formula & space group & system & measured & functional & result \\
\hline
rhombohedral Tb2PtAl6Si4 & R-3m, rhombohedral & - & volume 19.55 Å³/atom (293 K, diffraction) & DFT (r2SCAN) & cell volume per atom 19 Å³/atom \\
Rb3AlS3 & C2/m & - & - & DFT (r2SCAN) & total magnetic moment per atom 0.0 μB/atom \\
orthorhombic CsVO2(OH)2 & Fdd2, orthorhombic & - & - & DFT (r2SCAN) & E_form -2.0 eV/atom \\
orthorhombic Ba4ScRh5 & Cmmm, orthorhombic & (010) surface & - & DFT (r2SCAN) & E_surf 0.2 J/m2 \\
hexagonal Os4B5 & P63/mmc, hexagonal & - & - & DFT (r2SCAN) & computed band gap 0.0 eV \\
CsNaRu3As3 & P4mm & - & - & DFT-PBEsol & mass density 6.37 g/cc; D(EF) 0.35 per eV per atom \\
cubic Ba2PtHg & Fm-3m, cubic & (100) surface & - & DFT (r2SCAN) & work function φ 2.3 eV \\
FrGaF4 & P-62m & - & - & DFT (r2SCAN) & total magnetic moment per atom 0.0 μB/atom \\
hexagonal LiBaPt & P63/mmc, hexagonal & - & - & DFT-PBE & mass density 7.29 g/cc; E_compound − E_competing phases 14 meV/atom; E_coh 3.58 eV/atom; D(EF) 0.58 per eV per atom \\
rhombohedral Ba2La2Cu13 & R-3m, rhombohedral & (0001) surface & - & DFT (r2SCAN) & E_surf 0.2 J/m2 \\
monoclinic NbO2Br & P21/m, monoclinic & - & - & r2SCAN+rVV10 & total magnetic moment per atom 0.0 μB/atom \\
LaBi3O6 & P2/c & - & - & DFT (r2SCAN) & E_form -1.9 eV/atom \\